Simulation summary

Sc4InN5 in R-3m, +1% biaxial strain in the (0001) plane
functional: DFT-PBEsol
computed Eg (direct): 1.404 eV

trigonal InCu2AlO4 in P-3m1
functional: DFT-PBE
computed Eg (direct): 1.382 eV

AlGaN2 in P3m1, -0.5% uniaxial strain along [1-100]
functional: PBE0@PBE
computed Eg (direct): 4.632 eV

hexagonal YBe2N2Cl in P-6m2
functional: GW (G0W0@LDA)
computed Eg (direct): 3.390 eV

tetragonal CdMgTe2 in P-4m2, uniaxial [001] strain of +2.4%
functional: GW (G0W0@PBE)
computed Eg (direct): 2.452 eV

monoclinic NbTa3O10 in Pm
functional: DFT-PBEsol
computed Eg (direct): 2.654 eV

Y2Sc5InN8 in C222
functional: hybrid DFT (HSE06)
computed Eg (direct): 1.524 eV

defect chalcopyrite Al2CdSe4, ε_biax = +1.6% in the (001) plane
functional: PBE0@PBE
computed Eg (direct): 3.631 eV
expt.: unstrained Al2CdSe4 (I-4): band gap 3.08 eV (13 K, optical energy gap)